Cr4Co2CAs (space group P-3m1), on the lattice of Cr4Zn2CAs / AM05 / mean density of states in a window of roughly ±0.2 eV centred on EF 1.199 states/eV per atom / max. atomic spin moment ms 0.000 Bohr magnetons
Co₆NiGe (space group P6̄m2, No. 187), +1.5% isotropic strain within the (0001) plane / LDA (VWN) / mean density of states in a window of roughly ±0.2 eV centred on EF 1.210 states/eV per atom / spin polarization ratio near the Fermi energy -68.45 % / max. atomic spin moment ms 1.437 Bohr magnetons
ZnPbH6 (space group R-3m) / TASK / mean density of states in a window of roughly ±0.2 eV centred on EF 0.171 states/eV per atom
MnGe (space group P2₁3, No. 198) / PBEsol / mean density of states in a window of roughly ±0.2 eV centred on EF 0.676 states/eV per atom / spin polarization ratio near the Fermi energy 9.25 % / max. atomic spin moment ms 1.992 Bohr magnetons [measured: ordered moment = 1.83 μB (B20 cubic, for Mn, 10 K, neutron powder diffraction)]
Ir3PtNi2 (space group P3m1) / PBEsol / mean density of states in a window of roughly ±0.2 eV centred on EF 1.582 states/eV per atom / spin polarization ratio near the Fermi energy -32.30 % / max. atomic spin moment ms 0.667 Bohr magnetons / orbital contribution to the magnetic moment of the most magnetic element 0.058 Bohr magnetons
RuCo2CuNiAl5 (space group Amm2) / HSE06 / mean density of states in a window of roughly ±0.2 eV centred on EF 0.243 states/eV per atom
Pd₃B₂ (space group Imma, No. 74) / vdW-DF3-opt1 / mean density of states in a window of roughly ±0.2 eV centred on EF 0.286 states/eV per atom
CmPt₂ (space group Fd3̄m, No. 227), -1% strain applied along the [111] axis / PBEsol / mean density of states in a window of roughly ±0.2 eV centred on EF 0.502 states/eV per atom / max. atomic spin moment ms 6.681 Bohr magnetons / elastic strain energy 1.481 meV per atom / longitudinal stress in uniaxial tension (+) or compression (−) -2.592 GPa
InFe (space group P6/mmm, No. 191), magnetic configuration: parallel / PBEsol / mean density of states in a window of roughly ±0.2 eV centred on EF 0.734 states/eV per atom / spin polarization ratio near the Fermi energy -39.67 % / max. atomic spin moment ms 2.054 Bohr magnetons
AlPtNiTi (space group F4̄3m, No. 216) / LDA / mean density of states in a window of roughly ±0.2 eV centred on EF 0.850 states/eV per atom / average Fermi velocity 2.871 10⁵ m/s
ZrWS₄ (space group Cmm2, No. 35) / vdW-DF3-opt1 / mean density of states in a window of roughly ±0.2 eV centred on EF 0.615 states/eV per atom
Cd₂Co₅Fe (space group I4/mmm, No. 139) / BEEF-vdW / mean density of states in a window of roughly ±0.2 eV centred on EF 0.956 states/eV per atom / spin polarization ratio near the Fermi energy -60.82 % / max. atomic spin moment ms 2.710 Bohr magnetons